First-principles data

According to AM05, perovskite KMgF3 (#221) (remark: without LO-TO splitting) has a highest zone-center phonon frequency of 437 cm⁻¹. In the lab, it shows a highest zone-centre phonon of 456.7 cm⁻¹ (single crystal, infrared reflectivity at room temperature).

At the revTPSS level, 1T-VSe2 (remark: without LO-TO splitting) shows a highest zone-center phonon frequency of 346 cm⁻¹.

According to PBE+D3, sulvanite (Cu3VS4) (remark: without LO-TO splitting) has a highest zone-center phonon frequency of 440 cm⁻¹.

According to revPBE, spinel HgCr2S4 (remark: without LO-TO splitting) has a highest zone-center phonon frequency of 349 cm⁻¹.

According to SCAN, CdI2-type ZrSe2 (remark: without LO-TO splitting) has a highest zone-center phonon frequency of 249 cm⁻¹.

According to revPBE, rock-salt RbBr (Fm-3m) (remark: without LO-TO splitting) has a highest zone-center phonon frequency of 63 cm⁻¹. Experiment gives RbBr (Fm-3m) a highest zone-centre phonon of 88 cm⁻¹ (film, far-infrared transmission).

According to rev-vdW-DF2, zinc-blende GaN (F-43m) (remark: without LO-TO splitting) has a highest zone-center phonon frequency of 527 cm⁻¹. In the lab, GaN (F-43m) shows a highest zone-centre phonon of 552 cm⁻¹.

According to B3LYP, honeycomb Li2IrO3 (remark: without LO-TO splitting) has a highest zone-center phonon frequency of 688 cm⁻¹. As measured, it has a highest zone-centre phonon of 640 cm⁻¹ (powder, micro-Raman).